Cl4 W1 (space group C2/m) by r2SCAN -> formation energy -1.0 eV atom⁻¹; vs experiment: formation enthalpy -443 kJ/mol (298 K)
Al1 Ge1 Na1 (space group P4/nmm) by PBE0 -> formation energy -0.2 eV atom⁻¹
Nowotny–Juza LiCdP by optB88-vdW -> formation energy -0.5 eV atom⁻¹
Ag7 P3 Pb1 S12 (space group P2₁/c) by HSE06, corrected for spin-orbit coupling (remark: it relaxed far from the starting structure) -> formation energy -0.3 eV atom⁻¹
β-Cs₂SO₄ by PBE -> formation energy -1.9 eV atom⁻¹; vs experiment: formation enthalpy -339.4 kcal/mol (298 K)
chalcopyrite MnGeP₂ by B3LYP -> formation energy -0.3 eV atom⁻¹
Eu1 Ir2 Si2 (space group I4/mmm) by PBEsol -> formation energy -1.0 eV atom⁻¹
Ge3 O11 Pb5 (space group P3) by BEEF-vdW -> formation energy -1.5 eV atom⁻¹
ordered Ba₀.₆Sr₀.₄TiO₃ (space group C2/m) by PBEsol -> formation energy -3.2 eV atom⁻¹
Lu1 Ni1 (space group Pnma) by LDA -> formation energy -0.5 eV atom⁻¹; vs experiment: formation enthalpy -94.59 kJ/mol (powder, high-temperature direct synthesis calorimetry)
monazite-type SrCrO₄ by BLYP -> formation energy -2.6 eV atom⁻¹; vs experiment: formation enthalpy -1435 kJ/mol, or -2.479 eV/atom (monoclinic)
Ba5(BO3)3F (space group Pnma) by BLYP -> formation energy -3.0 eV atom⁻¹
Cs2 Hg3 S4 (space group Ibam) by HSE06 -> formation energy -0.7 eV atom⁻¹
Ba1 Cu1 F1 S1 (space group P4/nmm) by PBEsol -> formation energy -2.1 eV atom⁻¹
As1 Na1 S2 (space group P2₁/c) by HSE06 -> formation energy -0.7 eV atom⁻¹
D024 TiPd₃ by MS2 -> formation energy -0.7 eV atom⁻¹; vs experiment: formation enthalpy -260 kJ/mol, or -0.6737 eV/atom (powder, direct synthesis calorimetry)